Simulation summary

## O3Sc2 [R3m]
rigid-ion Morse (force field) results
cell volume per atom: 13 A^3/atom
lab value: O3Sc2 (Ia-3): volume = 11.92 Å³/atom (diffraction)

## FIn2Sb [P-6m2], P = 4 GPa
rev-vdW-DF2 results
cell volume per atom: 22 A^3/atom

## BaMnSb2 [I4/mmm], P = 0.5 GPa
PET-OMat-S (machine-learned potential) results
cell volume per atom: 30 A^3/atom
lab value: BaMnSb2 (I4/mmm) at ambient pressure: volume = 31.22 Å³/atom (diffraction)

## CoGePd5Si2 [Amm2], ε_[100] = -3%, uniaxial
PET-OMat-S (machine-learned potential) results
cell volume per atom: 14 A^3/atom

## L11 CuPt [R-3m], P = 12 GPa
rVV10 results
cell volume per atom: 14 A^3/atom

## ZnTe [P6422]
PET-MAD-S 1.6 (machine-learned potential) results
cell volume per atom: 26 A^3/atom
lab value: ZnTe (F-43m): volume = 28.22 Å³/atom (diffraction)

## As2CdSi [R3m], (0001) in-plane biaxial strain of +1.2%
DFT-PBEsol results
cell volume per atom: 25 A^3/atom

## AsMoPW [Pmm2]
DFT-PBE results
cell volume per atom: 15 A^3/atom

## CaHf2O6Sr [Imm2]
SevenNet-l3i5 (machine-learned potential) results
cell volume per atom: 14 A^3/atom

## In2PSb [R3m]
PET-OMAD-S (machine-learned potential) results
cell volume per atom: 30 A^3/atom

## cubic Br3CsSn [Pm-3m], ε_[110] = +1%, uniaxial
PBE+D3(BJ) results
cell volume per atom: 40 A^3/atom

## F4K2OW [Cmcm]
DFT-r2SCAN results
cell volume per atom: 17 A^3/atom

## Zr3Ag3Au2 [Pmm2]
PET-OMat-S (machine-learned potential) results
cell volume per atom: 19 A^3/atom

## Hf3Nb2C5 [R-3m]
DFT-PBEsol results
cell volume per atom: 12 A^3/atom

## Bi2SeTe [P3m1], (0001) in-plane biaxial strain of +2.25%
GFN1-xTB (tight binding) results
cell volume per atom: 29 A^3/atom

## MgS6Se2Zn7 [P3m1], (0001) in-plane biaxial strain of +1.5%
PET-OMat-S (machine-learned potential) results
cell volume per atom: 22 A^3/atom

## B4PN3 [P-43m]
DFT-PBEsol results
cell volume per atom: 7 A^3/atom

## SnCdS2 [P4mm]
vdW-DF-cx results
cell volume per atom: 23 A^3/atom

## NiO6Ta2 [P-1], (001) in-plane biaxial strain of -1%
PET-OMat-S (machine-learned potential) results
cell volume per atom: 13 A^3/atom
lab value: unstrained NiO6Ta2 (P42/mnm): volume = 11.33 Å³/atom (diffraction)

## AlGa2InO6 [Cm]
DFT-PBE results
cell volume per atom: 12 A^3/atom

## Ba2ZrTiO6 [P4/mmm], -1% biaxial strain in the (110) plane
rigid-ion Morse (force field) results
cell volume per atom: 14 A^3/atom

## La2O6PbZn [P4/mmm]
DFT-PBEsol results
cell volume per atom: 14 A^3/atom

## Zn2SSe [P3m1], at 2 GPa
PET-OMat-S+D3(BJ) (machine-learned potential) results
cell volume per atom: 20 A^3/atom

## InN4ScY2 [P2/m]
AM05 results
cell volume per atom: 13 A^3/atom